Ti2ZrHfS8 [C2/m, No. 12], isolated sheet, 2 ML
functional: HSE06+D3
mean distance to the nearest neighbour: 2.445 Å
height between the outermost atoms: 8.870 Å
mean spacing of the layers: 5.981 Å

YLaO4 (010) surface [Cm, No. 8], 7.9 Å thick layer
functional: HISS
computed band gap: 4.79 eV

InSc2Se (11-20) surface [P6_3/mmc, No. 194], 3.6 Å thick layer
functional: DFT-r2SCAN
surface energy: 0.97 J/m²

ZrNi2Ge2 (100) surface [I4/mmm, No. 139], 7.6 Å thick layer
functional: DFT-HSE06
remark: doubtful: it includes the strain energy of another functional's geometry
surface energy: 2.09 J/m²

ZnNi12Sb3 [P4/mmm, No. 123]
functional: SevenNet-0 (machine-learned potential)
formation energy: -0.15 eV per atom

AlGaRu2Ta2 [Amm2, No. 38]
functional: HISS
computed band gap: 0.00 eV

Sr4TaSbN2O6 [Amm2]
functional: TASK
computed band gap: 3.89 eV

silicon(IV) oxide (SiO2) [I-42d, No. 122], lithium substituting for silicon (Li_Si), x_Li = 6.25%
functional: DFT-PBEsol
net spin moment of the cell: 3 μB
largest spin moment on one atom: 0.507 μB

MoIr2Co [Amm2], neutral Ir vacancy (site 2 of 3), 32-atom cell
functional: HSE12s
density of states within about 0.4 eV of the Fermi level: 0.472 states/eV per atom
spin polarisation near the Fermi level: 4.99 %
largest spin moment on one atom: 2.402 μB

Mo3W2Ta3 (010) surface [Immm, No. 71], 11.2 Å thick layer
functional: DFT-r2SCAN
work function: 4.73 eV

InSbGeTe4 [R3m, No. 160], isolated sheet, 2 ML
functional: DFT (LDA)
remark: doubtful
electron affinity: 5.37 eV

Al4PtGe (101) surface [P4/mmm, No. 123], 6.9 Å thick layer
functional: DFT-r2SCAN
mean distance to the nearest neighbour: 2.482 Å
distance between the film's outermost nuclei: 4.771 Å
shortest distance between two atoms: 2.404 Å

1T-niobium(IV) selenide [P-3m1, No. 164], zirconium substituting for niobium (Zr_Nb), x_Zr = 25%
functional: r2SCAN+rVV10
density of states within about 0.4 eV of the Fermi level: 0.526 states/eV per atom

γ-Nb4N3 [I4/mmm, No. 139], boron substituting for nitrogen (B_N) (site 2 of 2), 1 out of 15
functional: DFT-r2SCAN
density of states within about 0.4 eV of the Fermi level: 0.407 states/eV per atom

Cr2Co [I4/mmm], neutral Co vacancy, 27-atom cell
functional: DFT-HSE06
density of states within about 0.4 eV of the Fermi level: 0.560 states/eV per atom

Ga6CuPd5 (010) surface [Cmmm, No. 65], 19.5 Å thick layer
functional: DFT-HSE06
density of states within about 0.2 eV of the Fermi level: 0.268 states/eV per atom

BaSrSbI [R3m], (11-20) surface, 4.9 Å film
functional: DFT-HSE06
ionization energy: 3.90 eV

Ba2Pd3Ga4Sn [C222], K substituting for Ba, 1 in 6
functional: DFT-r2SCAN
substitution energy: 1.50 eV

divanadium trioxide (V2O3) [Ia-3, No. 206], manganese substituting for vanadium (Mn_V) (site 1 of 2), 1 out of 16
functional: DFT-r2SCAN
remark: doubtful: the reference from which the result counts may be unsound
substitution energy: 1.20 eV

Ta3HfC3 [R3m, No. 160], niobium substituting for tantalum (Nb_Ta) (site 3 of 3), 1 out of 12
functional: r2SCAN+SOC
density of states within about 0.4 eV of the Fermi level: 0.370 states/eV per atom

NbHfAlO6 [P4_2nm, No. 102]
functional: rMS-RPBEl
computed band gap: 2.76 eV

Bi2Si3O9 [P6_3/m, No. 176], sulfur substituting for oxygen (S_O) (next to 2 Si), 1 out of 18
functional: M05
computed widest gap near the Fermi level: 5.691 eV
computed gap between filled and empty levels: 5.691 eV

NiRh2ScB [P4/mmm, No. 123], neutral nickel vacancy (V_Ni), relative to the pure elements, supercell of 30 atoms
functional: DFT-r2SCAN
formation energy: 0.92 eV

In4PSb3 [R3m, No. 160]
functional: DFT-r2SCAN
density of states within about 0.4 eV of the Fermi level: 0.057 states/eV per atom

Sn3Ge7Si2 [P3m1], neutral Ge vacancy (site 2 of 7), 36-atom cell
functional: DFT-r2SCAN
density of states within about 0.4 eV of the Fermi level: 0.208 states/eV per atom

wurtz-stannite HgCu2SiS4
functional: TASK
computed widest gap near the Fermi level: 1.111 eV
computed gap between filled and empty levels: 1.111 eV

wolframite-type magnesium molybdate, silicon substituting for magnesium (Si_Mg), 1 out of 4
functional: DFT-r2SCAN
remark: doubtful: two programs disagree under PBEsol
computed widest gap near the Fermi level: 2.091 eV
measured: undoped MgMoO4 (C2/m): band gap = 4.97 eV (single crystal, optical absorption edge)

Ga7Cu2Y3 [C2/m, No. 12], silicon substituting for gallium (Si_Ga) (7-fold site), 1 out of 21
functional: DFT-r2SCAN
substitution energy: 0.29 eV

Mn3Nb2Ge [P6_3/mmc, No. 194]
functional: EV93
density of states within about 0.4 eV of the Fermi level: 0.965 states/eV per atom
spin polarisation near the Fermi level: 48.89 %
largest spin moment on one atom: 1.281 μB

TiMoAl4 [Imma], (110) surface, 8.2 Å film
functional: DFT-r2SCAN
magnetic moment: 0.15 μB per atom

ZnRh3La2 (10-10) surface [P6_3/mmc, No. 194], 9.6 Å thick layer
functional: DFT-r2SCAN
mean distance to the nearest neighbour: 2.695 Å
distance between the film's outermost nuclei: 8.268 Å
shortest distance between two atoms: 2.530 Å

ZrBi2CaO6 [R3, No. 146]
functional: DFT (LDA)
computed widest gap near the Fermi level: 3.212 eV
computed gap between filled and empty levels: 3.212 eV